DFT results

RbNaSe in No. 216 by MACE-MPA-0 (machine-learned potential) (remark: without LO-TO splitting) => highest-frequency Γ mode without LO–TO splitting 114 cm-1
Ta4N5 in I4/m, +1% biaxial strain in the (110) plane by SevenNet-l3i5 (machine-learned potential) => E$_{strained}$ − E$_{unstrained}$ 3.673 meV atom⁻¹, avg. in-plane stress (+ = tension) 5.144 GPa
GaAlN$_2$ in No. 156, biaxially strained by +2.4% in the (0001) plane by LDA => computed minimum direct band gap 2.819 eV
LiInSeTe in No. 24, biaxially strained by -0.75% in the (001) plane by PBE => maximum first-shell Li–neighbour separation r$_{max}$ 2.765 Å, strain perpendicular to the (001) plane 0.861 %
FeCo$_2$Pt in No. 47 by PBEsol => unit-cell edge length a 2.617 Å, lattice constant b 3.511 Å, c-axis lattice parameter 5.202 Å, theoretical density 12.81 g/cm³, mean nearest-neighbor separation 2.473 Å
EuZnSi in Immm by PET-OMat-S (machine-learned potential) => V/N 22.1 Å³ per atom; vs measured: EuZnSi (P63/mmc): volume = 23.02 Å³/atom (diffraction)
Cd$_2$Hg$_2$S$_3$Se in No. 156 by MACE-MPA-0 (machine-learned potential) => V/N 27.7 Å³ per atom
CdZn5Se6 in P3m1 by PBEsol0 => computed E$_g$ 2.75 eV; vs measured: CdZn5Se6 (alloy, F-43m): band gap = 2.43 eV (295 K, free-exciton photoluminescence)
AgMgAuSn in F-43m by PBEsol => V/N 18.9 Å³ per atom
PtNi3 in Cmmm, +4.5% shear strain between [010] and [100] by PBE => net magnetization 0.57 Bohr magnetons per atom; vs measured: unstrained Ni0.75Pt0.25 (alloy): saturation moment per atom = 0.44 μB
Mg2GeSiN4 in P21, +1% biaxial strain in the (010) plane, other dimensions held by PBEsol (remark: doubtful) => E$_{strained}$ − E$_{unstrained}$ 2.736 meV atom⁻¹
NbW$_3$Mo$_2$ in No. 38, +1.5% axial strain in the [010] direction by PET-MAD-S 1.6 (machine-learned potential) => V/N 16.3 Å³ per atom
alpha-quartz SiO2 in P3221, -1% biaxial strain in the (0001) plane by PBEsol => strain perpendicular to the (0001) plane 0.204 %
Mn$_3$NiN in No. 221 by r²SCAN => net magnetization 2.12 Bohr magnetons per atom
Hf2CN in R-3m, +0.5% biaxial strain in the (0001) plane by PBEsol => unit-cell edge length a 3.238 Å, c-axis lattice parameter 31.40 Å, theoretical density 13.39 g/cm³, mean nearest-neighbor separation 2.259 Å, shortest center-to-vertex distance in the C coordination polyhedron 2.252 Å, maximum first-shell C–neighbour separation r$_{max}$ 2.306 Å
SnSi$_3$ in No. 156, uniaxially strained by +3.6% along [1-100], zero transverse strain by HSE06 => computed E$_g$ 0.29 eV